First-principles data

[DFT-LDA] PdYP (P63/mmc), +2% biaxial strain parallel to (0001): calculated band gap = 0.00 eV
[HSE06+D3] ZrS2 (P63mc), +1% uniaxial strain along [11-20] (remark: without LO-TO splitting): highest zone-center phonon frequency = 358 cm-1; vs measured: unstrained ZrS2 (P-3m1): highest zone-centre phonon = 335 cm⁻¹ (Raman at room temperature)
[HISS] Co2RuScC (P4/mmm): net magnetic moment = 0.59 μB/atom
[HSE06 hybrid DFT] PbCdAs2 (P-4m2), at the lattice parameters of CdSnAs2: calculated band gap = 0.00 eV